DFT results

| compound | symmetry | system | method | remark | result | experiment |
|---|---|---|---|---|---|---|
| LuH2 | Fm-3m | on the lattice of LaH2 | PET-OMat-S (machine-learned potential) | - | modulus of rigidity (Hill average) 29.39 GPa; Hill Young's modulus E_H 57.67 GPa; C11 56.19 GPa; C12 -0.31 GPa; C44 30.17 GPa; ν_VRH -0.019 | - |
| GeBi2Te4 | - | sheet, +2% biaxial strain in its plane | vdW-DF-cx | - | energy difference ΔE with respect to the unstrained lattice 6.535 meV per atom; mean in-plane 2D stress (positive = tensile) 2.129 N/m | - |
| tetragonal Ga2PSb | P-4m2 | - | DFT-LDA | - | cell volume per atom 23.6 Å3/atom | - |
| TiCo6Ge3Si3 | P6mm | - | PET-OMat-S (machine-learned potential) | - | minimum optical phonon frequency ω_min at the Γ point (imaginary modes negative) -89.64 1/cm | - |
| orthorhombic SnBi2Se4 | F222 | - | PET-MAD-S 1.6 (machine-learned potential) | - | cell volume per atom 29.3 Å3/atom | - |
| tetragonal HgInAlTe4 | I-4 | - | MACE-MPA-0 (machine-learned potential) | - | enthalpy of formation -0.38 eV per atom | - |
| cubic ZnCdGa4O8 | F-43m | -4.5% biaxial strain in the (001) plane | DFT (PBEsol) | - | cell volume per atom 10.6 Å3/atom | - |
| SnSi2C3 | Imm2 | - | DFT (PBEsol) | - | polycrystalline transverse sound velocity 5.415 km s⁻¹; Debye characteristic temperature from elastic data 778.6 K | - |
| orthorhombic Pt2GaBi | Pmmn | - | PET-OMat-S (machine-learned potential) | - | cell volume per atom 20.4 Å3/atom | - |
| ZrTiWSi6 | P2 | +0.75% biaxial strain in the (001) plane | r2SCAN meta-GGA | - | cell parameter a 4.811 Å; b 6.638 Å; c 4.774 Å; density 6.154 g/cm3; ⟨d_NN⟩ 2.568 Å; shortest bond length from W to its first coordination sphere 2.583 Å | - |
| orthorhombic H2HgSnO4 | Pmc2_1 | - | SevenNet-0 (machine-learned potential) | - | cell volume per atom 11.5 Å3/atom | - |
| LiAlW2O8 | P2 | -2.25% biaxial strain in the (100) plane | HSE06@PBE | - | theoretical band-gap energy 4.91 eV | - |
| monoclinic Ge3Sn3N8 | C2 | - | DFT (PBEsol) | - | theoretical band-gap energy 0.56 eV | - |
| HfZr3Si4 | Pm | - | DFT (PBEsol) | - | ⟨d_NN⟩ (Hf site, 7-fold coordination) 2.755 Å | - |
| NbMoS4 | - | 2D form | DFT (PBE) | - | ionisation energy 5.92 eV | - |
| tetragonal Ca2TiFeO6 | P4/mmm | - | DFT (PBEsol) | - | density of states N(E) averaged over approximately E_F ± 0.2 eV 0.255 states/eV per atom; electron spin polarization in an energy window around E_F -82.94 %; maximum spin magnetic moment on a single atom 2.072 μB | - |
| In2AlGaP3As | Pmm2 | at 3 GPa | DFT (PBE) | doubtful | ε_∞ (isotropic average) 10.50; n_∞ (orientational average) 3.241 | - |
| orthorhombic HfSnO4 | Cmmm | +0.8% biaxial strain in the (010) plane | PET-OMat-S (machine-learned potential) | - | energy difference ΔE with respect to the unstrained lattice 2.565 meV per atom; mean biaxial stress (tension positive) 3.981 GPa | - |
| tetragonal Sc2Ga2YN5 | I-4m2 | - | SevenNet-l3i5 (machine-learned potential) | - | minimum optical phonon frequency ω_min at the Γ point (imaginary modes negative) 88.29 1/cm | - |
| orthorhombic HfZrTi2O8 | C222 | -0.8% uniaxial strain along [001] | DFT (PBEsol) | - | theoretical band-gap energy 2.26 eV | - |
| Mg2CdZn3Se6 | P3m1 | -1% biaxial strain in the (11-20) plane | CHGNet 0.3.0+D3(BJ) (machine-learned potential) | - | cell volume per atom 24.5 Å3/atom | - |
| hieratite (potassium fluorosilicate) | - | +2% biaxial strain in the (001) plane | B3LYP | - | theoretical band-gap energy 9.42 eV | unstrained K2SiF6 (Fm-3m): optical gap = 9.6 eV (powder, 7.3 K, exciton peak in synchrotron VUV luminescence excitation spectrum) |
| PtNi2GeSi2 | Pmm2 | at 4 GPa | PET-OMAD-S (machine-learned potential) | - | cell volume per atom 12.7 Å3/atom | - |
| hexagonal Ag3Bi | P-6m2 | - | DFT-LDA | - | density of states N(E) averaged over approximately E_F ± 0.2 eV 0.368 states/eV per atom; average v_F 8.845 10⁵ m/s; relative energy vs. the Pm-3m polymorph 124.6 meV per atom | - |
| CaMnBi2 | P4/nmm | +3.6% biaxial strain in the (100) plane | DFT (PBEsol) | - | net magnetization 0.00 μB per atom | - |
| stishovite (silicon dioxide) | - | - | PET-OMat-S+D3(BJ) (machine-learned potential) | - | cell volume per atom 7.9 Å3/atom | volume = 7.76 Å³/atom (diffraction) |
| NiOCl | - | sheet | DFT (PBE) | doubtful | work function φ 6.12 eV | - |
| tetragonal perovskite PTO | - | -1% biaxial strain in the (110) plane | DFT (PBEsol) | - | orientationally averaged effective hole mass (harmonic average) 0.465 m_0; energy difference ΔE with respect to the unstrained lattice 1.615 meV per atom; mean biaxial stress (tension positive) -1.960 GPa | - |
| rhombohedral RuCoNi2Al4 | R-3m | +1.6% biaxial strain in the (0001) plane, other dimensions held | revPBE | - | net magnetization 0.16 μB per atom | - |
| orthorhombic Ru2IrCuAl4 | Pmmm | - | DFT (PBE) | - | density of states N(E) averaged over approximately E_F ± 0.2 eV 0.291 states/eV per atom | - |
| BaSrTi2O6 | Cm | +3% biaxial strain in the (001) plane | r2SCAN meta-GGA | without LO-TO splitting | top zone-centre optical mode 741 1/cm | - |
| rhombohedral indium(III) fluoride | R-3c | at 10 GPa | PET-MAD-S 1.6 (machine-learned potential) | without LO-TO splitting | top zone-centre optical mode 613 1/cm | - |